compound; symmetry; system; functional; remark; result; experiment
Pt6Cu5As(001); Immm; 17.6 Å slab; BEEF-vdW; doubtful: it includes the strain energy of another functional's geometry; surface energy 1.73 J/m²; -
Sc3IrO6; R-3; neutral Ir vacancy (site 2 of 2), 40-atom cell; DD-RSH-CAM; doubtful; theoretical widest gap near the Fermi level 2.817 eV; -
AuAg5Zn6; Cmmm; -; DFT-LDA; -; density of states within about 0.4 eV of the Fermi level 0.238 states/eV per atom; -
LaYAu4; -; (101) film, about 10 Å thick, with Ag for the outermost Au; DFT (r2SCAN); -; work function 4.00 eV; -
Cu3AuAg6; C2; -; EAM (force field); -; elastic Debye temperature 244.7 K; -
ordered MnAl0.5Ga0.5Ge; Imma; -; PET-OMat-S (machine-learned potential); -; formation energy -0.18 eV per atom; -
Fe2PdAl2B2(100); Cmmm; 5.8 Å slab; DFT (PBEsol); -; surface energy 2.67 J/m²; -
V4Mo(0001); R-3m; 13.0 Å slab; DFT (PBEsol); -; surface energy 3.26 J/m²; -
RhPCl2; P3m1; -; r2SCAN+rVV10; -; volume 19.7 Å³ per atom; -
La2CuIn7; P4mm; neutral In vacancy (site 2 of 5), 30-atom cell, from the pure elements; optB88-vdW; doubtful: it includes the strain energy of another functional's geometry; formation energy -0.80 eV; -
Ca2Pd2Bi(010); C2/c; 11.3 Å slab; BLYP; -; work function 3.27 eV; -
ordered Mn3Si0.75Ge0.25; Pm-3m; -; MACE-MPA-0 (machine-learned potential); -; "shear modulus (Hill average) 80.01 GPa; Young's modulus (Hill average) 203.5 GPa; highest zone-centre vibration of the computed cell 317.9 cm⁻¹; energy of mixing from Mn3Ge and Mn3Si in the Fm-3m structure 4.126 meV/atom; Poisson's ratio (Hill average) 0.272; longitudinal speed of sound in a polycrystal 5.794 km/s"; -
Sn2GeBr6; P-31m; -; vdW-DF2; -; "elastic constant C33 18.13 GPa; elastic constant C44 5.99 GPa; highest zone-centre vibration of the computed cell 145.2 cm⁻¹; Poisson's ratio (Hill average) 0.302"; -
ordered PbCdS1.5Te0.5(010); Cm; 10.2 Å slab; HSEsol+SOC; -; electron affinity 3.88 eV; -
Ba8Bi5Te; I-4; -; SG4; -; density of states within about 0.4 eV of the Fermi level 0.711 states/eV per atom; -
Mg2RhAu; Fm-3m; neutral rhodium-on-gold antisite defect (RhAu), supercell of 32 atoms; DFT (PBEsol); -; density of states within about 0.4 eV of the Fermi level 0.343 states/eV per atom; -
SrSb2; P21/m; -; DFT (r2SCAN); -; shortest distance between two atoms 2.898 Å; -
Ta2Mo3S10; -; neutral sulfur vacancy defect (VS) (site 1 of 5) in a sheet, supercell of 30 atoms; HISS+SOC; doubtful; theoretical widest gap near the Fermi level 0.466 eV; -
Li2O(001); P42/mnm; 13.8 Å slab; HISS; -; theoretical band gap 5.16 eV; bulk Li2O (Fm-3m): band gap = 8.0 eV
ScCr2AlO6; R3; neutral lithium interstitial defect (Li_i), supercell of 40 atoms; DFT (r2SCAN); -; largest shift of a host atom 0.215 Å; -
HfCo2Ga; Fm-3m; neutral Co-on-Ga antisite, 32-atom cell, from the pure elements; PET-OMat-S (machine-learned potential); -; formation energy 1.81 eV; -
Na2Ba6PN; P-3m1; -; PET-OMat-S (machine-learned potential); -; bulk modulus 9 GPa; -
Ba2PtGa(11-20); R3m; 9.0 Å slab; hybrid DFT (HSE06); doubtful: it includes the strain energy of another functional's geometry; surface energy 0.45 J/m²; -
Cu6GaO8; I4/mmm; gold-on-copper substitution (AuCu), 1/12 substitution; hybrid DFT (HSE06); -; density of states within about 0.4 eV of the Fermi level 0.310 states/eV per atom; -
Pt2Au; P-3m1; (0001) surface, 7.0 Å film; hybrid DFT (HSE06); doubtful: it includes the strain energy of another functional's geometry; surface energy 1.42 J/m²; -
Ti4RuNi3Si4; Pm; bismuth-on-silicon substitution (BiSi) (site 4 of 4), 1/8 substitution; hybrid DFT (HSE06); -; density of states within about 0.4 eV of the Fermi level 0.426 states/eV per atom; -
Ti2CrCo; P4/mmm; (110) surface, 8.4 Å film; DFT (r2SCAN); -; surface energy 1.88 J/m²; -
Cd5OS4; I-4m2; -; DFT (PBEsol); -; "elastic constant C13 61.26 GPa; elastic constant C33 70.77 GPa; elastic constant C44 23.01 GPa; Poisson's ratio (Hill average) 0.387; longitudinal speed of sound in a polycrystal 4.159 km/s; transverse speed of sound in a polycrystal 1.785 km/s"; -
Bi2O2Te; I4/mmm; Nb substituting for Bi, 1 in 10; DFT (PBEsol); -; density of states within about 0.4 eV of the Fermi level 0.256 states/eV per atom; -
Zr4I4BrCl3; P1; -; r2SCAN+D3(BJ); -; "density 5.086 g/cm³; mean distance to the nearest neighbour 2.740 Å; lattice constant a 7.163 Å; lattice constant b 7.433 Å; lattice constant c 7.648 Å; mean distance from Cl to its 3 nearest neighbours 2.651 Å"; -
Y2IrNi; P21/m; -; HSE12+SOC; -; theoretical band gap 0.00 eV; -
ceria (CeO2); Fm-3m; (110) surface, 9.5 Å slab; HISS; -; ionization energy 6.11 eV; CeO2 (Fm-3m): ionisation energy = 7.7 eV (film, (111) face, photoelectron spectroscopy)